Ag₂Cu₂TeO₆, (010)-oriented film, thickness t ≈ 9 Å (ordered-cell indices), Cr substitution at the outermost Cu sites by GGA-PBEsol -> electron work function 4.32 eV
orthorhombic Mg₂Au₃Cu(010) surface (Cmmm, no. 65), film thickness 6.7 Å by MS-B86bl -> electron work function 4.20 eV
La3RuIn (P63/mmc), (10-10) surface, 13.0 Å film by HSEsol -> electron work function 2.96 eV
Ca4Au2Ge (R-3m), (10-11) surface, 4.3 Å film by r²SCAN -> electron work function 2.49 eV
rhombohedral SrNiCu₂(112̄0) surface (R3m, no. 160), film thickness 4.1 Å by GGA-PBEsol -> electron work function 3.82 eV
hexagonal CoCu₂(112̄0) surface (P6̄m2, no. 187), film thickness 3.7 Å by GGA-PBEsol -> electron work function 4.60 eV
monoclinic Ti₄Mo(001) surface (P2₁/m, no. 11), film thickness 8.0 Å by r2SCAN+SOC -> electron work function 3.28 eV
tetragonal Pt₂Pd₃Cu(110) surface (P4/mmm, no. 123), film thickness 7.8 Å by r²SCAN -> electron work function 5.20 eV
Fe₄Ni, (101̄1)-oriented film, roughly 8 Å in thickness, corresponding to a {733} face of the cubic parent by r²SCAN -> electron work function 4.16 eV
Hf₄Se, (100)-oriented film, ≈8 Å thick, Hf → Zr substitution at the outermost Hf sites by N12 -> electron work function 2.91 eV
tetragonal TiMoC(110) surface (I4₁md, no. 109), film thickness 4.5 Å by r2SCAN+SOC -> electron work function 3.44 eV
diyttrium carbide electride(101̄1) surface, film thickness 15.2 Å by WC -> electron work function 1.73 eV; vs observed: Y2C (R-3m): work function = 2.9 eV (polycrystal, photoelectron spectroscopy)
monoclinic Ba₂Pt₂In(010) surface (C2/c, no. 15), film thickness 9.3 Å by r²SCAN -> electron work function 2.64 eV
Y6GaSb2 (P-62m), (10-10) surface, 14.1 Å film by SG4 -> electron work function 3.02 eV
Y2IrNi (Fm-3m), (110) surface, 4.8 Å film by GGA-PBEsol -> electron work function 3.02 eV
SrAl2H2 (P-3m1), (11-20) surface, 9.0 Å film by vdW-DF-C09 -> electron work function 3.32 eV